Benchmark for Dy3AlN (Pm-3m)

### Lattice constant a
| source | value | notes |
|---|---|---|
| DFT-PBEsol | 4.726 Å | calculated |
| expt. | 4.751 Å | X-ray powder diffraction |